First-principles data

SevenNet-l3i5 (machine-learned potential) run on PbCd3Se2S2 in P1, Cm order with 54% unlike pairs finished: energy relative to the Cm ordering with 64% unlike pairs = 16.21 meV per atom
rVV10 run on SnSTe in P2/m finished: formation enthalpy = -0.25 eV per atom
HSE06 hybrid DFT run on SC16 GaAs, uniaxial ε_[110] = +2%, ε_⊥ = 0 finished: strain-induced change in total energy = 3.359 meV per atom, σ (uniaxial, tension positive) = 2.522 GPa
DFT-LDA run on 8H-SiC, -0.8% isotropic strain within the (112̄0) plane finished: atomic volume = 10.1 Å³ per atom [expt.: unstrained SiC (8-layer polytype, P63mc): volume = 10.34 Å³/atom (diffraction)]
HSE06 hybrid DFT run on As₂O₃ in P6₃mc, 12 GPa finished: strong optical absorption onset E_onset at 10 μm⁻¹ = 3.309 eV, spectral reflectance at 589 nm = 25.14 %, optical constant n at 589 nm = 3.012, extinction coefficient at 589 nm = 0.000, optical constant n at 193 nm = 2.781, extinction coefficient at 193 nm = 1.814 [expt.: As2O3 (claudetite) at ambient pressure: refractive index = 1.92 (at 589 nm, anisotropic crystal)]
HSE06 hybrid DFT run on HfBa₂OS₃ in Immm, -0.5% isotropic strain within the (001) plane finished: longest O–X distance (X = first-shell neighbor) = 2.047 angstrom, ε_zz (z normal to the (001) plane) = 0.243 %
WC run on Bi₂Ca₄O in I4/mmm, +1% uniaxial deformation along [100] finished: atomic volume = 26.0 Å³ per atom
HSE06 hybrid DFT run on Fe₃As₂O₈ in P1̄, -1% isotropic strain within the (001) plane finished: atomic volume = 12.7 Å³ per atom
DFT (PBEsol) run on Ni₃Fe₄Mn in Pmm2 (remark: doubtful) finished: formation enthalpy = 0.02 eV per atom
MACE-MPA-0 (machine-learned potential) run on Al₃GaSbAs₃ in P3m1, -1.2% isotropic strain within the (0001) plane finished: atomic volume = 24.5 Å³ per atom
PET-OMAD-S (machine-learned potential) run on CsCuF6 in R-3, +0.5% biaxial strain in the (10-10) plane finished: atomic volume = 16.7 Å³ per atom
PET-OMat-S (machine-learned potential) run on Ce₅P₄S in Immm finished: formation enthalpy = -1.64 eV per atom
DSH run on Sn₂MgO₃ in C2/m, -3% biaxial strain in (001), no Poisson relaxation finished: computed minimum direct band gap = 2.811 eV
r2SCAN meta-GGA run on RuMo3 in P21/m finished: atomic volume = 15.4 Å³ per atom
mBEEF run on PbFeTeO₆ in P312 finished: magnetization M = 0.22 μB/atom
DFT (PBEsol) run on In2Ti2Al3Sb7 in R3m finished: magnetization M = 0.04 μB/atom
vdW-DF-C09 run on Ga4TeSe3 in Cm, +0.8% uniaxial strain along [010] (remark: doubtful: the differences between the cells may be largely numerical noise or rounding) finished: direction-averaged hole mass m_h (harmonic mean) = 0.244 m_e
DFT (PBEsol) run on EuSe₂ in Immm finished: formation enthalpy = -1.37 eV per atom
WC run on Cs₃SF in Pm3̄m finished: compression modulus = 20 GPa
GAM run on NbTi₂Hf₂N₅ in R3̄m, +2.4% biaxial strain in (0001), no Poisson relaxation finished: computed E_gap = 0.00 eV
rVV10 run on MoTi2SnS8 in P3m1 finished: softest optical mode frequency at q = 0 (negative if unstable) = 17.12 1/cm
r2SCAN meta-GGA run on Hf5ZrN2 in C2 finished: atomic volume = 17.4 Å³ per atom
r2SCAN+rVV10 run on Pb₂Se₃ in R3̄c, +0.5% isotropic strain within the (0001) plane finished: lattice parameter a = 7.345 angstrom, unit-cell parameter c = 19.61 angstrom, density = 7.081 g/cm³, average nearest-neighbour interatomic distance = 2.874 angstrom, minimum first-shell distance around Se = 2.874 angstrom, longest Se–X distance (X = first-shell neighbor) = 2.977 angstrom
MACE-MPA-0 (machine-learned potential) run on YSeS in Cm finished: atomic volume = 25.3 Å³ per atom